Calculated properties

| Formula | Symmetry | Case | Method | Remark | Result | experimental value |
|---|---|---|---|---|---|---|
| bcc Mo | - | (110)-oriented surface, film thickness 8.9 Å | revPBE | doubtful: it includes the strain energy of another functional's geometry | γ_surf 2.7 J m-2 | Mo (Im-3m): mean surface energy = 1.96 J/m² (solid at melting point) |
| tetragonal Ti3NbN4 (titanium niobium nitride) | #123 | - | GGA-PBE | - | cell volume per atom 10 Å3/atom | - |
| cubic HgTe | #216 | (110)-oriented surface, film thickness 9.2 Å | MS2 | doubtful: it includes the strain energy of another functional's geometry | γ_surf 0.2 J m-2 | - |
| TiO2(B) | - | (100)-oriented surface, film thickness 17.6 Å | HSE | - | electron affinity χ 4.2 eV | TiO2 (phase not stated): electron affinity = 4.1 eV (from conduction band minimum versus vacuum) |
| rhombohedral Al4P2AsSb | #160 | (11-20)-oriented surface, film thickness 10.0 Å | GGA-PBEsol | - | average nearest-neighbor distance ⟨dNN⟩ 2.397 Å; slab thickness between the outermost nuclei 9.264 Å; shortest interatomic distance d_min 2.317 Å | - |
| theta-TaN | - | (11-20)-oriented surface, film thickness 10.2 Å | GGA-PBEsol | - | vacuum work function 4.5 eV | TaN (phase not stated): work function = 4.3 eV (film, approximate, gate metal) |
| rhombohedral Ag-Al compound AgAl6 | #148 | (11-20)-oriented surface, film thickness 7.5 Å | LDA | - | vacuum work function 4.3 eV | - |
| RuO2 | P42/mnm | neutral O vacancy, 24-atom cell | GGA-PBEsol | - | average outward displacement of the defect's nearest neighbors -0.011 Å; maximum host-atom displacement Δr_max 0.039 Å | - |
| chalcopyrite ZnSnP2 | I-42d | (110) surface, 4.0 Å film | GGA-PBEsol | - | E_vac − E_VBM 5.4 eV | ZnSnP2 (I-42d): ionisation energy = 5.2 eV |
| wurtzite InN | - | (10-10)-oriented surface, film thickness 9.3 Å | rSCAN | doubtful: it includes the strain energy of another functional's geometry | γ_surf 1.4 J m-2 | - |
| tetragonal Mo3B2 (molybdenum boride) | #127 | neutral hydrogen interstitial (H_i), 30-atom simulation cell | r²SCAN | - | D(E) averaged from about 0.4 eV below to about 0.4 eV above EF 0.484 states/eV per atom | - |
| rock-salt TiN | Fm-3m | - | GGA-PBE | - | D(E) averaged from about 0.2 eV below to about 0.2 eV above EF 0.401 states/eV per atom; average electron speed at the Fermi level 7.365 10⁵ m/s | - |
| orthorhombic Ta6CN5 | #38 | - | GGA-PBE | - | computed energy band gap 0.0 eV | - |
| tetragonal Ir-Co-Al compound IrCoAl4 | #123 | neutral iridium vacancy (V_Ir), 24-atom supercell, referenced to the pure elements | GGA-PBE | doubtful: it includes the strain energy of another functional's geometry | formation energy 2.7 eV | - |
| monoclinic SnGeO4 | #14 | neutral oxygen vacancy (V_O) (next to 1 Ge and 2 Sn), 24-atom supercell, referenced to the pure elements | LDA | doubtful: it includes the strain energy of another functional's geometry | formation energy 4.1 eV | - |
| MgZnO2 | R3m | (11-20) surface, 4.9 Å film | SevenNet-l3i5 (machine-learned potential) | - | γ_surf 1.1 J m-2 | - |